| crystal | space group | measured | functional | result |
|---|---|---|---|---|
| CaSeO4 | #63 | - | r2SCAN meta-GGA | B_0 62 GPa |
| SrAg3In6 | P21/m | - | r2SCAN meta-GGA | orbital-resolved DOS at E_F for Sr 4d (eV⁻¹ per Sr atom) 0.35; orbital-resolved DOS at E_F for Ag 4d (eV⁻¹ per Ag atom) 0.046; orbital-resolved DOS at E_F for In 5s (eV⁻¹ per In atom) 0.090; orbital-resolved DOS at E_F for In 5p (eV⁻¹ per In atom) 0.32 |
| PbO2 | C2/m | PbO2 (P42/mnm): volume = 13.88 Å³/atom (diffraction) | r2SCAN meta-GGA | mean atomic volume 15 Å^3/atom |
| Bi2Au3Sb | #63 | - | r2SCAN+rVV10 | gold 5d occupation number per atom 9.6; occupied Au 5d band centre relative to E_F -5.03 eV; bismuth 6s occupation number per atom 1.9; occupied Bi 6s band centre relative to E_F -11.09 eV; bismuth 6p occupation number per atom 3.2; occupied Bi 6p band centre relative to E_F -3.34 eV |
| Pd3Hf | #166 | - | r2SCAN meta-GGA | interband contribution to ε_2 at 0.5 eV 8.7; interband contribution to ε_2 at 0.75 eV 9.6; interband contribution to ε_2 at 1 eV 15; interband contribution to ε_2 at 1.25 eV 18; interband contribution to ε_2 at 1.5 eV 23; interband contribution to ε_2 at 2 eV 26 |
| Sr2InOsO6 | P21/c | - | r2SCAN meta-GGA | mean atomic spin moment of osmium including its induced spin density 3 μB |
| CrRb2F5 | #62 | - | r2SCAN+U | EFG V_zz (Cr) -3.08 ×10²¹ V/m²; EFG asymmetry (Cr) 0.09; absolute value of the nuclear quadrupole coupling constant of chromium 11.2 MHz; highest nuclear quadrupole resonance frequency of chromium 5.60 MHz |
| PaCrCl6 | #12 | - | r2SCAN+U+rVV10 | magnetization 0.27 T |
| RbLiThCl6 | P-31c | - | r2SCAN+rVV10 | EFG V_zz (Rb) -1.46 ×10²¹ V/m²; EFG asymmetry (Rb) 0.00; absolute value of the nuclear quadrupole coupling constant of rubidium 4.72 MHz; highest nuclear quadrupole resonance frequency of rubidium 2.36 MHz; EFG V_zz (Li) -0.019 ×10²¹ V/m²; EFG asymmetry (Li) 0.00 |
| BaIrIn5 | P4/mmm | - | r2SCAN meta-GGA | L* value 83; redness (a*) 1; colour coordinate b* 8; chroma C* 8 |
| Sc6Ge2SbS3 | #12 | - | r2SCAN meta-GGA | DOS at the Fermi level 0.23 per eV per atom |
| Sn2Mn2Ba | #139 | - | r2SCAN meta-GGA | ⟨q_Bader⟩(Ba) 1.26 e; ⟨q_Bader⟩(Mn) 0.42 e; ⟨q_Bader⟩(Sn) -1.05 e |
| Al3Ag6La2 | #189 | - | r2SCAN meta-GGA | aluminum 3p occupation number per atom 2.4; occupied Al 3p band centre relative to E_F -2.26 eV |
| B2 AuCd | Pm-3m | - | r2SCAN meta-GGA | ⟨q_Bader⟩(Au) -0.57 e; ⟨q_Bader⟩(Cd) 0.57 e |
| Ag2Bi2O2SeS | P4mm | - | r2SCAN shifted to the HSE06 gap | n(E ⊥ c) at 589 nm 3.61; refractive index at 589 nm for light polarized along c 3.45 |
| Ni2Sr2AsP | #187 | - | r2SCAN meta-GGA | ⟨q_Bader⟩(Sr) 1.39 e; ⟨q_Bader⟩(Ni) -0.28 e; ⟨q_Bader⟩(As) -1.03 e; ⟨q_Bader⟩(P) -1.20 e |